Calculated properties

* Sc2InGaB2N6 [C2]: PET-MAD-S 1.6+D3(BJ) (machine-learned potential) (remark: without LO-TO splitting) maximum zone-center phonon frequency (no LO-TO splitting) 1708 1/cm
* B2 AuMg: GGA-PBE (remark: without LO-TO splitting) maximum zone-center phonon frequency (no LO-TO splitting) 190 1/cm
* Fe3Pd5 [Pm]: EAM (force field) (remark: without LO-TO splitting) maximum zone-center phonon frequency (no LO-TO splitting) 245 1/cm
* cubic gallium(III) phosphide, on the lattice of AlP: LDA (remark: without LO-TO splitting) maximum zone-center phonon frequency (no LO-TO splitting) 352 1/cm; vs experiment: unstrained GaP (zinc blende, F-43m): highest zone-centre phonon = 367.3 cm⁻¹ (300 K, Raman scattering)